Crystal, Symmetry, System, Method, Remark, Result, experiment
Mn3Co2IrSi6, C2/m, -, r2SCAN-L, -, average DOS within approximately ±0.4 eV of the Fermi level 0.373 states/eV per atom, -
tetragonal ordered LaIr2Ge0.5Si1.5, "P-4m2, no. 115", -2.4% biaxial strain in the (001) plane, PET-OMat-S (machine-learned potential), -, volume per atom 17.7 Å³ per atom, -
orthorhombic-I ZrO2, Pbca, +3% shear strain between [010] and [001], evGW@r2SCAN, -, calculated E_g 5.68 eV, unstrained ZrO2 (P21/c): band gap = 5.5 eV
hexagonal Ag2B, "P63/mmc, no. 194", -, MACE-MPA-0 (machine-learned potential), -, heat of formation 0.75 eV atom⁻¹, -
SrPbF6, R-3, -, DFT-PBEsol, -, mass per unit volume 3.814 g/cm3; avg. NN distance r_NN 2.118 Å; length of lattice vector a 6.311 Å; lattice parameter c 15.48 Å; average distance from the Pb site to its 6 nearest neighbors 2.078 Å, -
monoclinic ordered Sr0.5Ca0.5RhO3, "C2/m, no. 12", -, hybrid DFT (HSE06), -, volume per atom 11.5 Å³ per atom, -
tetragonal Fe3Pt2Ni3, "P-4m2, no. 115", -, EAM (force field), -, volume per atom 11.7 Å³ per atom, -
TaSi4C5, P3m1, -, DFT (r2SCAN), -, average DOS within approximately ±0.2 eV of the Fermi level 0.259 states/eV per atom, -
orthorhombic VIrRhCo, "Pmmm, no. 47", at 2 GPa, WC, -, calculated E_g 0.00 eV, -
monoclinic Ti4CoNiAl5, "Pm, no. 6", -2% biaxial strain in the (010) plane, HISS, -, volume per atom 14.6 Å³ per atom, -
SrPt2O6, P-31m, -, DFT-PBEsol, -, C33 93.08 GPa; C44 36.71 GPa; Poisson's ratio ν_H in the Hill approximation 0.337; polycrystalline longitudinal sound velocity 4.387 km/s; shear sound speed (polycrystalline) 2.175 km/s; Debye temperature Θ_D from the average sound velocity 301.7 K, -
CaTlInPbCl6, R3, -, SCAN, doubtful, hole effective mass m_h* harmonically averaged over directions 5.928 mₑ, -
monoclinic Zr3PdSi3, "C2/m, no. 12", -, DFT (r2SCAN), -, length of lattice vector a 10.17 Å; b 3.905 Å; lattice parameter c 12.97 Å; mass per unit volume 6.375 g/cm3; avg. NN distance r_NN 2.547 Å; angle between the a and c axes of the conventional cell 110.1 degrees, -
Co2NiRuAl4, Pmm2, -, MACE-MPA-0 (machine-learned potential), -, arithmetic mean of the Voigt and Reuss shear moduli 105.1 GPa; Young's modulus (Voigt–Reuss–Hill average) 265.5 GPa; Poisson's ratio ν_H in the Hill approximation 0.264; polycrystalline longitudinal sound velocity 7.079 km/s; shear sound speed (polycrystalline) 4.011 km/s; Debye temperature Θ_D from the average sound velocity 576.0 K, -
tetragonal ordered Mg0.2Cd0.4Hg0.4Te, "I-4m2, no. 119", "+2% uniaxial strain along [001], other dimensions held", DFT (LDA), doubtful: the gap is so narrow that the bands may be crossed or inverted, calculated E_g 0.03 eV, -
monoclinic Ag6Si2O7 (silver disilicate), "P2/c, no. 13", -, evGW0@r2SCAN, -, calculated E_g 1.53 eV, -
orthorhombic CoVO4, "Cmmm, no. 65", -, MS2, -, average DOS within approximately ±0.2 eV of the Fermi level 0.278 states/eV per atom, -
hexagonal Hf6GeAs2, "P-62m, no. 189", P-62m order with 50% unlike pairs, DFT (r2SCAN), -, volume per atom 19.1 Å³ per atom, -
triclinic La2AgAuO4, "P-1, no. 2", -1% uniaxial strain along [010], DD-r2SCANH, -, calculated E_g 3.32 eV, -
orthorhombic FeCo2Ir2ZnGa2, "Fmm2, no. 42", -, MACE-MPA-0 (machine-learned potential), -, shear sound speed (polycrystalline) 2.521 km/s; Debye temperature Θ_D from the average sound velocity 357.0 K, -
tetragonal CaNiO2, "P4/mmm, no. 123", at 12 GPa, PBEsol+SOC, -, average DOS within approximately ±0.2 eV of the Fermi level 0.584 states/eV per atom; maximum spin magnetic moment on a single atom 0.306 μ_B; magnitude of the largest atomic orbital magnetic moment 0.044 μ_B, -
FePtF6, P-31c, spins ferromagnetic, DFT (LDA), -, average DOS within approximately ±0.4 eV of the Fermi level 0.431 states/eV per atom; spin polarization ratio near the Fermi energy -94.25 %; maximum spin magnetic moment on a single atom 3.766 μ_B, -
MoW3Rh8, Pm, -, BEEF-vdW, doubtful: it includes the strain energy of another functional's geometry, relative energy E_rel (reference: Cm ordering) -0.140 meV atom⁻¹, -
monoclinic RbVCl6, "C2/m, no. 12", -, PET-OMat-S (machine-learned potential), doubtful: it relaxed to a cell whose proportions differ from the given one's by over 8%, volume per atom 32.2 Å³ per atom, -
orthorhombic ordered Sn0.25Ge0.75S, "Pmmm, no. 47", at 1 GPa, r2SCAN+rVV10, -, average DOS within approximately ±0.2 eV of the Fermi level 0.025 states/eV per atom, -
cubic CuAlF4, "P-43m, no. 215", at 2 GPa, DFT-PBEsol, doubtful, hole effective mass m_h* harmonically averaged over directions 9.198 mₑ, -
tetragonal MnPt4Ni5, "P4/m, no. 83", -, DFT (LDA), -, total magnetic moment per atom 0.55 μB per atom, -
trigonal PdCo2PtIn2, "P3m1, no. 156", -, hybrid DFT (HSE06), -, volume per atom 16.3 Å³ per atom, -
trigonal Mn2Ir3Ge, "P-3m1, no. 164", at 6 GPa, DFT (r2SCAN), -, total magnetic moment per atom 1.50 μB per atom, -
Hf3Sn2, P4/mbm, -, optB88-vdW, -, average DOS within approximately ±0.2 eV of the Fermi level 0.772 states/eV per atom; arithmetic mean of the Voigt and Reuss shear moduli 55.72 GPa; Young's modulus (Voigt–Reuss–Hill average) 142.6 GPa; C11 181.4 GPa; C12 77.12 GPa; C13 77.36 GPa, -
CaSn2Bi2, R-3m, "-3% biaxial strain in the (10-10) plane, other dimensions held", DFT-PBEsol, -, average DOS within approximately ±0.2 eV of the Fermi level 0.092 states/eV per atom; E_strained − E_unstrained 17.58 meV atom⁻¹; average in-plane stress (tensile positive) -3.234 GPa, -
triclinic C12H10Cl2HgN2O4, "P-1, no. 2", -3% biaxial strain in the (001) plane, HSE06+D3, -, calculated lowest direct bandgap 3.710 eV, -